Simulation summary

rock salt ZrN; r2SCAN+rVV10; volume 12 Å³ per atom [observed: volume = 11.99 Å³/atom (diffraction)]
zinc blende AlAs [F-43m, cubic]; DFT-PBE; volume 24 Å³ per atom [observed: volume = 22.67 Å³/atom (diffraction)]
Li6SiWTe8 [P-42m, tetragonal]; DFT-PBE; volume 37 Å³ per atom
Ga3AlSbPAs2 [Pm, monoclinic], (001) biaxial strain, ε = +1.5%; PET-MAD-S 1.6+D3(BJ) (machine-learned potential); volume 24 Å³ per atom
Ag3In4 [I4/mmm]; DFT-PBEsol; volume 21 Å³ per atom
BaSrTi2O6 [Pm], +0.75% uniaxial strain along [010]; rigid-ion Morse (force field) (remark: doubtful); volume 12 Å³ per atom
LaFeO3 [Pm-3m, cubic]; DFT-PBEsol; volume 11 Å³ per atom [observed: LaFeO3 (Pnma): volume = 12.10 Å³/atom (50 K, diffraction)]
Al7As4Sb3 [R3m, rhombohedral], (0001) biaxial strain, ε = -3%; MACE-MPA-0+D3(BJ) (machine-learned potential); volume 24 Å³ per atom